r²SCAN predicts that SrCr3Ga5 in P4/nmm has an energy of formation of -0.20 eV/atom.
r2SCAN+rVV10 predicts that RuCr2S5 in C2/c has an energy of formation of -0.86 eV/atom.
r²SCAN gives TiMnSi in Pnma an energy of formation of -0.65 eV/atom.
r2SCAN+rVV10 predicts that Nb2TaSe5 in Cm has an energy of formation of -1.00 eV/atom.
Experimentally, Ag2O3 (Fdd2) has a formation enthalpy of 0.0703 eV/atom (298 K). r²SCAN gives Ag2O3 (silver sesquioxide) in Fdd2 an energy of formation of -0.05 eV/atom.
r²SCAN gives Re (rhenium) in Im-3m an energy of formation of 0.27 eV/atom.
r2SCAN+rVV10 gives Cs2HgP in R-3m an energy of formation of -0.44 eV/atom.
r²SCAN predicts that Co2IrAl4 in P4/mmm has an energy of formation of -0.58 eV/atom.
r2SCAN+rVV10 gives Tl2Sb4S in R-3m an energy of formation of -0.14 eV/atom.
r²SCAN predicts that GaSiO5B in P-1 has an energy of formation of -2.54 eV/atom.
r2SCAN+U predicts that TiNiGeO5 in Cc has an energy of formation of -2.20 eV/atom.
When Ca2Si (Pnma) is measured, the formation enthalpy is -168 kJ/mol (powder, 298 K, Knudsen effusion mass spectrometry and microbalance). r2SCAN+rVV10 gives Ca2Si in Fm-3m an energy of formation of -0.54 eV/atom.
r²SCAN predicts that InFeCa in Pnma has an energy of formation of -0.03 eV/atom.
r2SCAN+U gives LiNbO3-type InFeO3 an energy of formation of -1.79 eV/atom.
r2SCAN+rVV10 predicts that (KrF2)2·HF in Cm has an energy of formation of -0.51 eV/atom.
r²SCAN predicts that Zr5O3 in I4/mmm has an energy of formation of -1.93 eV/atom.
r2SCAN+rVV10 gives Bi3Ag3NiSc in P3m1 (no spin) an energy of formation of -0.11 eV/atom.
r2SCAN+rVV10 gives Cr2MgTe4 in Fd-3m an energy of formation of -0.60 eV/atom.
r²SCAN predicts that InZn3Cu3 in Pmmm has an energy of formation of -0.08 eV/atom.
In the lab, LiBH4 (Pnma) shows a formation enthalpy of -190.8 kJ/mol (298 K). r²SCAN predicts that LiBH4 (lithium tetrahydridoborate) in P42/n has an energy of formation of -0.36 eV/atom.
r2SCAN+U gives Cu2LaNaO4 in I4/mmm an energy of formation of -1.88 eV/atom.
r²SCAN predicts that LiV3O4 in I4132 has an energy of formation of -2.41 eV/atom.
r2SCAN+U+rVV10 gives CrMgC2O6 in C2/c an energy of formation of -1.92 eV/atom.
r²SCAN gives MoB2O6 in C2 an energy of formation of -2.28 eV/atom.
r²SCAN gives Be3Ru9O4 in P3m1 an energy of formation of -1.15 eV/atom.
r²SCAN predicts that Au3YO3 in C2 has an energy of formation of -1.43 eV/atom.
r2SCAN+rVV10 predicts that CrAlCoBSe6 in P-3 has an energy of formation of -0.56 eV/atom.
r2SCAN+U+rVV10 predicts that CuSiO3 (copper(II) metasilicate) in P-62m has an energy of formation of -2.12 eV/atom.
r2SCAN+rVV10 gives ScGeF7 in P21 an energy of formation of -3.39 eV/atom.
r²SCAN predicts that Zr9C in R3m has an energy of formation of -0.20 eV/atom.
r²SCAN gives CaBaS2 in Pnma an energy of formation of -2.37 eV/atom.
r²SCAN gives LaYSc2O6 in Pmn21 an energy of formation of -3.83 eV/atom.